C7H10Al3FNO12P3 (P-1): theory against experiment

### Volume
| source | value | notes |
|---|---|---|
| r2SCAN+rVV10 | 10.41 Å³/atom | calculated |
| experiment | 10.44 Å³/atom | 150 K, diffraction |